Computed values

When Sc3AgIn2 in P-3m1 is calculated with PBEsol, the cell volume per atom is 21.0 Å^3/atom.

When B2NP in Pmc21 is calculated with PBEsol, the cell volume per atom is 8.6 Å^3/atom.

When In4GaP5 in I-4 is calculated with HSE06, the cell volume per atom is 24.5 Å^3/atom.

When Co5Sb4 in I4/m is calculated with PBEsol, the cell volume per atom is 16.5 Å^3/atom.

When GaSiO3 in P-31m is calculated with HSE06, the cell volume per atom is 11.4 Å^3/atom.

We ran r2SCAN+D3(BJ) on Cs2AuCdO in P21/m and found that its cell volume per atom is 30.5 Å^3/atom.

We ran PBEsol on FePd4Pt4 in C2/m and found that its cell volume per atom is 14.5 Å^3/atom.

When Pd3Ag4 in Immm is calculated with BEEF-vdW, the cell volume per atom is 17.2 Å^3/atom.

We ran PET-MAD-S 1.6 (machine-learned potential) on BaTa2S6 in C2/m and found that its cell volume per atom is 26.9 Å^3/atom.

We ran rVV10 on NbTi2Sn2S10 in C2/m and found that its cell volume per atom is 21.7 Å^3/atom.

When Mn6CoNiP8 in Cm is calculated with MACE-MPA-0 (machine-learned potential), the cell volume per atom is 11.4 Å^3/atom.

When K6AsBi in P-6m2 is calculated with MACE-MPA-0 (machine-learned potential), the cell volume per atom is 41.8 Å^3/atom.

When TmCo2Ge2 in I4/mmm is calculated with r2SCAN, the cell volume per atom is 15.5 Å^3/atom.

When PtNiAl2 in Fm-3m is calculated with r2SCAN, the cell volume per atom is 13.2 Å^3/atom.

We ran r2SCAN+D3(BJ) on ZrSn3S8 in Cm and found that its cell volume per atom is 23.1 Å^3/atom.

When Mg2GaAl3O8 in R3m is calculated with HSE06, the cell volume per atom is 9.5 Å^3/atom.

We ran PBEsol on Sc2ZnAl3 in R-3m and found that its cell volume per atom is 17.3 Å^3/atom.

We ran optB88-vdW on GeBi2S2Te2 in R3m and found that its cell volume per atom is 29.6 Å^3/atom.

We ran PBEsol on NiPd2Fe in P4/mmm and found that its cell volume per atom is 12.9 Å^3/atom.

When SiGeO4 in I-4 is calculated with r2SCAN, the cell volume per atom is 15.3 Å^3/atom.

We ran PET-OMat-S+D3(BJ) (machine-learned potential) on Bi2SSe2 in Cm and found that its cell volume per atom is 27.4 Å^3/atom.

When ZrN in P-62m is calculated with MACE-MPA-0 (machine-learned potential), the cell volume per atom is 13.3 Å^3/atom. In experiments on ZrN (Fm-3m), the volume is 11.99 Å³/atom (diffraction).

When SmTiGe in I4/mmm is calculated with r2SCAN (remark: doubtful: the cell isn't fully relaxed), the cell volume per atom is 22.7 Å^3/atom. In experiments on it, the volume is 21.49 Å³/atom (diffraction).

We ran r2SCAN on Mg2NiCu in Fm-3m and found that its cell volume per atom is 14.4 Å^3/atom.